Calculated properties

Q: What does DFT (PBEsol) give for ordered Hf₀.₅Zr₀.₅O₂ [R3̄m, rhombohedral]?
A: The lattice constant a is 3.565 angstrom, the cell parameter along the c axis is 17.47 angstrom, the density is 8.646 g/cm^3 and the mean distance to the closest neighbouring atom is 2.176 angstrom.

Task: estimate the DFT (PBE) result for IrCo₃ [Pm3̄m, cubic].
Answer: lattice constant a 3.625 angstrom, density 12.86 g/cm^3 and mean distance to the closest neighbouring atom 2.564 angstrom

In experiments on unstrained Pt5InP (P4/mmm), a = 3.95, c = 6.981 Å (powder, Rietveld refinement).
Task: estimate the DFT (PBEsol) result for Pt₅InP [P4/mmm, tetragonal] (-1.5% (001) biaxial strain).
Answer: lattice constant a 3.891 angstrom, cell parameter along the c axis 7.078 angstrom, density 17.37 g/cm^3, mean distance to the closest neighbouring atom 2.511 angstrom, shortest center-to-vertex distance in the In coordination polyhedron 2.751 angstrom and maximum first-shell bond length around indium 2.869 angstrom

Q: What does DFT (PBE) give for SnGeSc₄Te₈ [C222, orthorhombic] (+3% (001) biaxial strain)?
A: The lattice constant a is 8.698 angstrom, the lattice parameter b is 12.23 angstrom, the cell parameter along the c axis is 8.274 angstrom, the density is 5.254 g/cm^3, the mean distance to the closest neighbouring atom is 2.940 angstrom and the shortest center-to-vertex distance in the Ge coordination polyhedron is 2.923 angstrom.

In experiments on CaIrO3 (Cmcm), a = 3.136, b = 9.882, c = 7.299 Å (205 K, diffraction, on the paper's own axes).
Task: estimate the DFT (PBE) result for post-perovskite CaIrO₃ (at 16 GPa).
Answer: lattice constant a 3.145 angstrom, lattice parameter b 9.465 angstrom, cell parameter along the c axis 7.209 angstrom, density 8.677 g/cm^3, mean distance to the closest neighbouring atom 2.049 angstrom and shortest center-to-vertex distance in the O coordination polyhedron 1.949 angstrom

Q: What does DFT (PBE) give for Mg₆CdZnO₈ [P4/mmm, tetragonal] (-0.75% (001) biaxial strain)?
A: The lattice constant a is 4.331 angstrom, the cell parameter along the c axis is 8.735 angstrom, the density is 4.577 g/cm^3, the mean distance to the closest neighbouring atom is 2.124 angstrom, the shortest center-to-vertex distance in the O coordination polyhedron is 2.032 angstrom and the maximum first-shell bond length around oxygen is 2.335 angstrom.

Q: What does DFT (PBEsol) give for PtNiGeSi [P21] (+2% biaxial strain in the (100) plane)?
A: The lattice constant a is 4.806 angstrom, the lattice parameter b is 4.636 angstrom, the cell parameter along the c axis is 5.120 angstrom, the density is 10.50 g/cm^3, the mean distance to the closest neighbouring atom is 2.407 angstrom and the shortest center-to-vertex distance in the Ge coordination polyhedron is 2.440 angstrom.

Q: What does PBE+D3(BJ) give for InBiSe [P3m1, trigonal] (+0.8% (0001) biaxial strain)?
A: The lattice constant a is 4.130 angstrom, the cell parameter along the c axis is 22.52 angstrom, the density is 8.045 g/cm^3, the mean distance to the closest neighbouring atom is 2.976 angstrom, the shortest center-to-vertex distance in the In coordination polyhedron is 2.829 angstrom and the maximum first-shell bond length around indium is 3.169 angstrom.

Task: estimate the DFT (PBEsol) result for ZrNiSi₂ [Pmn2₁, orthorhombic].
Answer: lattice constant a 3.849 angstrom, lattice parameter b 5.644 angstrom, cell parameter along the c axis 5.177 angstrom, density 6.086 g/cm^3 and mean distance to the closest neighbouring atom 2.443 angstrom

Q: What does DFT (PBE) give for HfTiSn₂O₈ [P3m1, trigonal] (uniaxial strain ∥ [0001]: +1%)?
A: The lattice constant a is 6.205 angstrom, the cell parameter along the c axis is 10.30 angstrom, the density is 2.860 g/cm^3, the mean distance to the closest neighbouring atom is 1.884 angstrom, the shortest center-to-vertex distance in the Hf coordination polyhedron is 1.924 angstrom and the maximum first-shell bond length around hafnium is 1.950 angstrom.

Q: What does DFT (PBE) give for Mg2FeIr5C2 [P4/mbm]?
A: The lattice constant a is 9.507 angstrom and the cell parameter along the c axis is 2.866 angstrom.

Q: What does r²SCAN+D3(BJ) give for WMo₃Se₃Te₅ [Pm, monoclinic]?
A: The lattice constant a is 6.088 angstrom, the lattice parameter b is 3.415 angstrom, the cell parameter along the c axis is 13.76 angstrom, the density is 7.814 g/cm^3, the mean distance to the closest neighbouring atom is 2.655 angstrom and the lattice angle β of the conventional cell is 90.46 °.

Q: What does DFT (PBEsol) give for Mg2AsI [R3m] (-1.5% biaxial strain in the (0001) plane)?
A: The lattice constant a is 4.353 angstrom, the cell parameter along the c axis is 22.37 angstrom, the density is 3.397 g/cm^3, the mean distance to the closest neighbouring atom is 2.594 angstrom, the shortest center-to-vertex distance in the I coordination polyhedron is 2.927 angstrom and the maximum first-shell bond length around iodine is 3.321 angstrom.

Task: estimate the DFT (PBEsol) result for GeSi4C4Sn [Imm2] (+1.5% biaxial strain in the (001) plane).
Answer: lattice constant a 3.321 angstrom, lattice parameter b 3.322 angstrom, cell parameter along the c axis 24.02 angstrom, density 4.409 g/cm^3, mean distance to the closest neighbouring atom 1.994 angstrom and shortest center-to-vertex distance in the Sn coordination polyhedron 2.144 angstrom

Task: estimate the r2SCAN meta-GGA result for BiFe₂AlO₆ [R3, rhombohedral].
Answer: lattice constant a 5.217 angstrom, cell parameter along the c axis 13.95 angstrom, density 6.725 g/cm^3 and mean distance to the closest neighbouring atom 1.970 angstrom

Q: What does DFT (PBEsol) give for ordered Hf₀.₂₅Zr₀.₇₅C [P4/mmm, tetragonal]?
A: The lattice constant a is 3.291 angstrom, the cell parameter along the c axis is 9.311 angstrom, the density is 8.235 g/cm^3, the mean distance to the closest neighbouring atom is 2.317 angstrom, the shortest center-to-vertex distance in the C coordination polyhedron is 2.309 angstrom and the maximum first-shell bond length around carbon is 2.346 angstrom.